At the DFT (LDA) level, In2Ga3N5 in I-4m2 (at 2 GPa) shows a calculated bandgap of 0.54 eV. When In2Ga3N5 (alloy, P63mc) is measured, the band gap is 2.05 eV (film, optical transmission).
At the DFT-PBEsol level, CoNi5Mg2C2 in I4/mmm shows a calculated bandgap of 0.00 eV.
According to HSE12, LaYBi2 in R-3m has a calculated bandgap of 0.00 eV.
At the DFT (r2SCAN) level, BaPd2Zn2 in Fmmm shows a calculated bandgap of 0.00 eV.